vdW-DF2 predicts that monoclinic Na<sub>2</sub>LaYS<sub>4</sub> in P2/m has an average volume per atom of 25.3 A^3/atom.
PBEsol gives tetragonal WRu<sub>3</sub>Si<sub>2</sub> in P4/mmm an average volume per atom of 13.0 A^3/atom.
PET-MAD-S 1.6+D3(BJ) (machine-learned potential) gives monoclinic SrBiBS<sub>4</sub> in C2/m an average volume per atom of 23.0 A^3/atom.
PBEsol predicts that VGe2 in P6222 has an average volume per atom of 14.2 A^3/atom.
HISS gives monoclinic Mn<sub>3</sub>Ir<sub>2</sub>Se<sub>8</sub> in C2/m (remark: not the ground state) an average volume per atom of 22.6 A^3/atom.
PET-OMat-S (machine-learned potential) predicts that triclinic RhBi<sub>2</sub> in P-1 has an average volume per atom of 27.0 A^3/atom. In the lab, RhBi2 (P21/c) shows a volume of 24.14 Å³/atom (diffraction).
r2SCAN+D3(BJ)-ATM gives TiAu3Zn2 in P4/mmm an average volume per atom of 16.0 A^3/atom.
r2SCAN-L predicts that hexagonal Mg<sub>3</sub>NiPd<sub>2</sub>Ga<sub>3</sub> in P-62m has an average volume per atom of 15.8 A^3/atom.
MACE-MPA-0 (machine-learned potential) predicts that tetragonal IrNiSn<sub>4</sub> in P4/mmm has an average volume per atom of 21.3 A^3/atom.
r2SCAN predicts that Ir4CuGa3 in I4/mmm has an average volume per atom of 13.5 A^3/atom.
SCAN+rVV10 gives trigonal GeTe<sub>2</sub> in P-3m1 an average volume per atom of 26.7 A^3/atom.
PBEsol predicts that orthorhombic Zr<sub>2</sub>CrTiMn<sub>2</sub> in Cmcm has an average volume per atom of 15.0 A^3/atom.
SevenNet-0 (machine-learned potential) gives rhombohedral Sr<sub>3</sub>LaNi<sub>8</sub> in R3m an average volume per atom of 16.8 A^3/atom.
PBEsol gives tetragonal La<sub>2</sub>NiPtPd<sub>4</sub>B in I4mm an average volume per atom of 16.5 A^3/atom.
PBEsol predicts that tetragonal VCu<sub>8</sub> in I4/mmm (remark: not the ground state) has an average volume per atom of 11.7 A^3/atom.
r2SCAN predicts that palmierite-type Ba<sub>3</sub>Nb<sub>2</sub>O<sub>8</sub> in R-3m has an average volume per atom of 17.4 A^3/atom. Measurements on it find a volume of 17.29 Å³/atom (diffraction).